Computed values

trigonal Ga1 In2 N3 [P$\bar{3}$m1] (+1.5% uniaxial strain along [0001]) was studied in r²SCAN, where its wavenumber of the lowest-lying optical phonon at the Brillouin zone centre (negative if imaginary) equals 80.95 cm⁻¹. orthorhombic As1 Bi1 Sb2 Y4 [Cmmm] (-2.4% biaxial strain in the (001) plane) was studied in OFR2, where its calculated VBM–CBM gap equals 0.0 eV. cubic Al1 Mo1 Ta1 Ti1 [F$\bar{4}$3m] was studied in EAM (force field), where its arithmetic mean of the Voigt and Reuss shear moduli equals 41.35 GPa, its VRH Young's modulus equals 112.5 GPa, its elastic tensor component C$_{11}$ equals 162.3 GPa, its elastic tensor component C$_{12}$ equals 121.2 GPa, its elastic tensor component C$_{44}$ equals 65.79 GPa and its Poisson's ratio ν$_{H}$ in the Hill approximation equals 0.361. rhombohedral C1 Hg1 N2 [R$\bar{3}$m] was studied in LDA, where its orientationally averaged effective hole mass (harmonic average) equals 0.639 m0, its arithmetic mean of the Voigt and Reuss shear moduli equals 16.84 GPa, its VRH Young's modulus equals 47.87 GPa, its elastic tensor component C$_{11}$ equals 111.4 GPa and its elastic tensor component C$_{12}$ equals 78.16 GPa. Within PBEsol, tetragonal Bi1 Ir2 Sb1 Zr2 [P$\bar{4}$m2] is found to have an orientationally averaged effective hole mass (harmonic average) of 0.291 m0, an arithmetic mean of the Voigt and Reuss shear moduli of 68.05 GPa, a VRH Young's modulus of 178.2 GPa, an elastic tensor component C$_{11}$ of 248.0 GPa and an elastic tensor component C$_{12}$ of 108.2 GPa. rhombohedral Ga2 W1 [R$\bar{3}$m] was studied in HSE06, where its calculated VBM–CBM gap equals 0.0 eV. Within HSE06, Sr4AsBiO [I4mm] (on the lattice of Sr4PBiO) is found to have a calculated VBM–CBM gap of 1.7 eV. ZnGeP2 [P-4m2] was studied in mBJ, where its calculated direct gap E$_{g}$,dir equals 1.099 eV. In experiments on ZnGeP2 (I-42d), the smallest direct gap is 2.39 eV (300 K, reflectance spectra). trigonal Cd2 Hg1 Te3 [P3m1] was studied in PET-OMAD-S (machine-learned potential), where its volume per atom equals 34 A^3/atom. Within r²SCAN, monoclinic Cd1 Cu2 S1 Sn1 Te3 [Cm] is found to have a formation energy from the elements of -0.3 eV/atom. orthorhombic Cl3 Li2 Tl1 [Immm] was studied in r2SCAN+SOC, where its formation energy from the elements equals -1.7 eV/atom. monoclinic Ag2 S3 Si1 [Cc] (-2% uniaxial strain along [010]) was studied in MS0, where its volume per atom equals 21 A^3/atom. tetragonal Ga1 Ti1 Zr2 [P4/mmm] was studied in r2SCAN+D3(BJ)-ATM, where its calculated VBM–CBM gap equals 0.0 eV. Within PET-OMat-S (machine-learned potential), tetragonal Ag2 Ca1 Se2 [I4/mmm] is found to have an elastic tensor component C$_{11}$ of 92.48 GPa, an elastic tensor component C$_{12}$ of 38.44 GPa, an elastic tensor component C$_{13}$ of 32.74 GPa, an elastic tensor component C$_{33}$ of 104.4 GPa and an elastic tensor component C$_{44}$ of -5.37 GPa. hcp Lu (+2% biaxial strain in the (11-20) plane) was studied in r²SCAN, where its volume per atom equals 30 A^3/atom. In experiments on unstrained Lu (P63/mmc), the volume is 29.50 Å³/atom (diffraction). Within r²SCAN, orthorhombic Ca3 O1 Si1 [Imma] (-2.4% uniaxial strain along [010]) is found to have a first-shell Ca bond distance (max.) of 2.367 Å and an average strain perpendicular to the loading direction of 0.454 %. tetragonal O1 Ta1 [P4/nmm] (+2.4% uniaxial strain along [001]) was studied in r²SCAN, where its calculated VBM–CBM gap equals 0.0 eV. NbRuMo2 [Imm2] was studied in BEEF-vdW, where its volume per atom equals 16 A^3/atom. orthorhombic Ag2 Au1 [Immm] was studied in rMS-RPBEl (remark: doubtful: it includes the strain energy of another functional's geometry), where its formation energy from the elements equals -0.1 eV/atom. tetragonal Ag2 Au1 Ti1 [I4/mmm] was studied in r²SCAN (remark: doubtful: it relaxed to a cell whose proportions differ from the given one's by over 8%), where its volume per atom equals 17 A^3/atom. Within r2SCAN+D3(BJ), BiIn2SbTe6 [Cm] is found to have a unit-cell parameter a of 20.76 Å, a b lattice parameter of 4.291 Å, a unit-cell parameter c of 7.405 Å, a density of 6.728 g cm⁻³, an average nearest-neighbor distance of 2.967 Å and a lattice parameter β (conventional cell) of 97.27 °. trigonal C3 Ge2 Si3 [P3m1] (+4.5% shear strain between [11-20] and [1-100]) was studied in PBEsol, where its density of states N(E) averaged over approximately E$_{F}$ ± 0.2 eV equals 0.258 states/eV per atom, its strain-induced change in total energy equals 8.302 meV per atom and its shear component of the stress tensor equals 4.115 GPa. Within PBEsol, tetragonal K2 O4 W1 [I$\bar{4}$2m] (remark: without LO-TO splitting) is found to have a maximum zone-center phonon frequency (no LO-TO splitting) of 921 cm⁻¹. In experiments on K2 O4 W1 (C2/m), the highest zone-centre phonon is 927 cm⁻¹ (powder, Raman spectroscopy). Within PBEsol, rhombohedral ordered Sr$_{0.5}$Ca$_{0.5}$Br [R$\bar{3}$m] (-3% uniaxial strain along [1-100]) is found to have a wavenumber of the lowest-lying optical phonon at the Brillouin zone centre (negative if imaginary) of 30.49 cm⁻¹.